Crystal	Symmetry	Case	observed	Method	Remark	Result
MoW2S4Se2	-	sheet, biaxially strained in plane by +3%	-	GGA-PBEsol	-	energy relative to the unstrained cell 25.64 meV/atom; mean in-plane stress, positive in tension 4.547 N/m
NbMoO5	Amm2	-1.5% uniaxial strain along [001]	-	GGA-PBEsol	-	computed band gap 0.00 eV
Fe6Co5Ni	Pmmm	+0.8% uniaxial strain along [010]	-	MACE-MPA-0 (machine-learned potential)	-	energy relative to the unstrained cell 0.351 meV/atom; uniaxial stress, positive in tension 1.185 GPa
tungsten(VI) sulfide	P4/ncc	-	-	r2SCAN meta-GGA	doubtful: it includes the strain energy of another functional's geometry	formation energy -0.40 eV/atom
CuPt-ordered In2PAs	-	+1% axial strain in the [0001] direction	-	PET-MAD-S 1.6+D3(BJ) (machine-learned potential)	without LO-TO splitting	highest zone-center phonon 301 cm-1
MoWS4	Cm	(100) biaxial strain, ε = -3.6%	unstrained MoWS4 (alloy, P63/mmc): smallest direct gap 1.85 eV (photoluminescence)	GFN1-xTB (tight binding)	-	computed smallest direct gap 1.728 eV
Be2ZnBr6	C222	-	-	r2SCAN meta-GGA	-	computed smallest direct gap 4.256 eV
YRe2SiC	Cmcm	+3.6% shear strain between [010] and [001]	-	GGA-PBEsol	-	mean distance to the nearest neighbour 2.190 Å; shortest distance from Y to its first shell of neighbours 2.691 Å; longest distance from Y to its first shell of neighbours 2.714 Å
FeCoPtNi	Pmmm	-	-	EAM (force field)	without LO-TO splitting	highest zone-center phonon 278 cm-1
Sn2AgLi	P-3m1	under 2 GPa	-	GGA-PBE	-	lattice constant a 4.376 Å; lattice constant c 5.308 Å; density 6.646 g/cm³; mean distance to the nearest neighbour 2.736 Å; shortest distance from Ag to its first shell of neighbours 2.654 Å; longest distance from Ag to its first shell of neighbours 2.819 Å
fluorite-type lanthanum dihydride	-	initial structure: fluorite	-	PBEsol+SOC	-	density of states within about 0.2 eV of the Fermi level 0.319 states/eV per atom; mean Fermi velocity 5.067 10⁵ m/s
AlHgO2	R-3m	-	-	SevenNet-l3i5 (machine-learned potential)	-	formation energy -1.78 eV/atom
V2Pb2Te5	P-3m1	-	-	rVV10	-	density 7.005 g/cm³; mean distance to the nearest neighbour 2.962 Å; lattice constant a 4.267 Å; lattice constant c 17.35 Å; mean distance from the Pb site to its 6 nearest neighbours 3.250 Å
LaZn	Pm-3m	-	-	r2SCAN meta-GGA	-	density of states within about 0.2 eV of the Fermi level 0.997 states/eV per atom; mean Fermi velocity 4.171 10⁵ m/s
CaSrPt2O6	P-6m2	-	-	MACE-MPA-0 (machine-learned potential)	without LO-TO splitting	highest zone-center phonon 611 cm-1
AgInI2	-	sheet, +1.6% uniaxial strain along a shortest lattice vector, other dimensions held	-	GGA-PBE	doubtful	hole mass (harmonic mean over directions) 0.936 m_e
Sn3CuAu2	C2/m	-	-	PET-MAD-S 1.6 (machine-learned potential)	without LO-TO splitting	highest zone-center phonon 204 cm-1
GaMnY	P4/nmm	-	-	r2SCAN meta-GGA	doubtful: it includes the strain energy of another functional's geometry	formation energy -0.42 eV/atom
BiInCu3Ag	P-6m2	-	-	GGA-PBE	-	volume 18.5 Å³/atom
PdRb2F6	Fm-3m	-	volume 17.48 Å³/atom (diffraction)	SevenNet-l3i5 (machine-learned potential)	-	volume 18.7 Å³/atom
MnLiOS	R3m	under 8 GPa	-	GGA-PBE	-	volume 10.8 Å³/atom
Bi2AlN3	P-3m1	at 3 GPa	-	SevenNet-l3i5 (machine-learned potential)	without LO-TO splitting	highest zone-center phonon 674 cm-1
indium monoiodide	-	sheet	-	SevenNet-0 (machine-learned potential)	-	formation energy -0.57 eV/atom
Al2Ni	I4/mmm	-	-	PBE+SOC	-	computed band gap 0.00 eV
GaIn3Se3S	P3m1	(0001) biaxial strain, ε = +1.2%	-	PBE+D3(BJ)	-	lowest optical phonon at the zone centre (negative if imaginary) 20.26 cm⁻¹
SnGeO4	Cmmm	shear strain of +3.6% between the [001] and [010] directions	-	GGA-PBE	-	lowest optical phonon at the zone centre (negative if imaginary) 89.48 cm⁻¹
SnSi3	P-4m2	+0.75% uniaxial strain along [110]	-	GFN1-xTB (tight binding)	without LO-TO splitting	highest zone-center phonon 454 cm-1
Sn4WTi	Fdd2	(001) biaxial strain, ε = +4.5%	-	GGA-PBEsol	-	computed band gap 0.00 eV
Nb2TaP3	P-6m2	-	-	DFT-LDA	doubtful: it includes the strain energy of another functional's geometry	formation energy -1.07 eV/atom
cadmium(II) telluride	I-4m2	with the lattice vectors of MnTe	-	CHGNet 0.3.0 (machine-learned potential)	doubtful	elastic constant C11 73.75 GPa; elastic constant C12 78.50 GPa; elastic constant C44 -4.19 GPa
cubic CsPbF3	Pm-3m	+1.5% biaxial strain in the (001) plane	-	HSE06@PBE	-	computed band gap 3.75 eV
3C-carborundum	-	-	-	DFT-LDA	doubtful: it includes the strain energy of another functional's geometry	energy relative to the P3m1 structure -771.5 meV/atom